Simulation summary

r2SCAN+rVV10 predicts that Ba2SrTi3O9 (space group #6) (ε_biax = +2.4% in the (001) plane, all other strains zero) (remark: doubtful) has a hole mass (harmonic mean over directions) of 1.284 m_e.

PBE gives ZrTa2VN4 (space group #65) (under an applied pressure of 3 GPa) a volume of 11 Å³/atom.

PBEsol gives RbH (space group Fm-3m) (on the lattice of CsH) a static permittivity of 13.

HSE03 predicts that ZnSeO4 (space group #62) (lattice fixed to that of ZnSO4) has a calculated smallest direct gap of 4.021 eV.

PBE predicts that InGa4P3As2 (space group #160) (ε_biax = +2% in the (10-10) plane, all other strains zero) has a calculated smallest direct gap of 0.566 eV.

PBE predicts that RuCoNiGe6 (space group #12) has a density of states within about 0.4 eV of the Fermi level of 0.484 states/eV per atom and an energy relative to the Imm2 order of 0.251 meV/atom.

In the lab, ZrIr3 (Pm-3m) shows a volume of 15.33 Å³/atom (diffraction). vdW-DF-cx gives Cu3Au-type ZrIr3 a volume of 15 Å³/atom.

r2SCAN+rVV10 gives AgGaSSe (space group #156) (remark: doubtful: it includes the strain energy of another functional's geometry) an energy of formation of -0.2 eV/atom.